Calculated properties

vdW-DF3-opt2 predicts that a two-dimensional (2D) nanosheet of Al1 Na1 P2 Se6 [C2, #5] (3 ML) has a theoretical VBM–CBM gap of 1.98 eV. r2SCAN+D3(BJ)-ATM gives Br2 Cl4 Cs2 Mo1 [I4/mmm, #139] a maximum atom-resolved spin moment of 1.500 Bohr magnetons. DFT-r2SCAN predicts that a (001) slab of Cu2 Pt1 (~11 Å thick) has a DOS near E_F (about ±0.2 eV) of 0.440 states/eV per atom. DD-r2SCANH gives a neutral barium-on-uranium antisite defect in Ba2 Ca1 O6 U1 [P2_1/c, #14] (40-site supercell) (remark: doubtful) a theoretical largest spacing between adjacent energy levels near the Fermi level of 1.666 eV. DFT-HSE06 predicts that Al2 O4 Pb1 [Ama2, #40] has a formation energy from the elements of -2.61 eV per atom. DFT-HSE06 gives a substitutional nickel impurity at the platinum site in Ba1 P2 Pt1 [P2/m, #10] (1 out of 8) an energy of substitution of 0.97 eV. DFT-PBEsol predicts that Fe2 O6 Sr1 [P-31m, #162] (remark: doubtful: two programs disagree under PBEsol) has a formation energy from the elements of -1.64 eV per atom. TM predicts that a substitutional iron impurity at the palladium site (11-fold site) in Pd2 Si1 [P31m, #157] (1 out of 18) (remark: doubtful: it includes the strain energy of another functional's geometry) has an energy of substitution of 1.24 eV. WC gives TiAu4 [I4/m] (remark: doubtful: the average over energy may be far from the value at the Fermi level itself, and can even change the other way) a DOS near E_F (about ±0.4 eV) of 0.751 states/eV per atom. HSE06+D3 predicts that Br3 Cl1 H8 La4 [Pm, #6] has a mixing energy relative to LaH2Br and LaH2Cl in the R-3m structure of 0.418 meV/atom. DFT (LDA) gives Sr2CoPdN [P4/mmm] a DOS near E_F (about ±0.4 eV) of 0.497 states/eV per atom. PBEsol+DMFT predicts that YNiF5 [C2/c] (remark: not the ground state) has a largest paramagnetic-state d-shell local moment at long times of 1.932 Bohr magnetons and an instantaneous d-shell moment (maximum over sites) of 1.949 Bohr magnetons. DFT-r2SCAN gives a neutral germanium-on-zinc antisite defect (4-fold site) in Ga4 Ge1 Sr2 Zn3 [P-4m2, #115] (30-atom supercell, elemental reference states) an energy of formation of 0.04 eV. DFT-r2SCAN gives Y3AuZn2 [P-3m1] a lattice parameter along the a axis of 5.049 Å and a cell parameter along the c axis of 6.191 Å. DFT-HSE06 predicts that a substitutional arsenic impurity at the selenium site (site 2 of 3) in Cd8 S1 Se3 Te4 [P3m1, #156] (1 out of 9) has a theoretical largest spacing between adjacent energy levels near the Fermi level of 0.919 eV and a theoretical electronic gap between occupied and empty levels of 0.000 eV. DFT-HSE06 predicts that a neutral carbon interstitial in Cr1 Mo1 N4 W2 [P-6m2, #187] (32-atom supercell, elemental reference states) (remark: doubtful: it includes the strain energy of another functional's geometry) has an energy of formation of 3.29 eV. SevenNet-l3i5+D3(BJ) (machine-learned potential) gives a neutral Br-on-S antisite in RbTaSBr4 [C2] (28-atom cell, from the pure elements) an energy of formation of -0.24 eV. mBEEF gives monoclinic wolframite ScNbO4 a theoretical VBM–CBM gap of 4.01 eV. Experiment gives it a band gap of 4.8 eV (monoclinic wolframite-type, powder, UV-vis diffuse reflectance). DFT-PBEsol gives Sr4In2Au6SnGe7 [I-42m] a volume of 22.0 A^3/atom. DFT-HSE06 predicts that the (110) surface plane of Fe1 Mn1 Ni3 Pt1 [P4mm, #99] (5.6 Å thick film) has a DOS near E_F (about ±0.2 eV) of 0.273 states/eV per atom, a spin polarisation in the vicinity of the Fermi level of -28.74 % and a maximum atom-resolved spin moment of 4.237 Bohr magnetons. DFT-PBEsol gives a neutral Cr vacancy in CrPt6Au [P4/mmm] (32-atom cell) a DOS near E_F (about ±0.4 eV) of 1.094 states/eV per atom, a spin polarisation in the vicinity of the Fermi level of 21.91 % and a maximum atom-resolved spin moment of 2.104 Bohr magnetons. DFT-PBEsol predicts that a substitutional selenium impurity at the oxygen site (next to 5 Ca and 1 Mg) in Ca3 Mg1 O4 [Cmmm, #65] (1 out of 16) has a theoretical largest spacing between adjacent energy levels near the Fermi level of 3.196 eV and a theoretical electronic gap between occupied and empty levels of 3.196 eV. rVV10 predicts that a neutral tantalum-on-tin antisite defect in S4 Se2 Sn2 Ta1 [C2/m, #12] (27-atom supercell, elemental reference states) has an energy of formation of -1.71 eV. DFT-r2SCAN predicts that the (110) surface plane of P1 Pt1 Ru1 [F-43m, #216] (15.7 Å thick film) has a work function of 4.90 eV.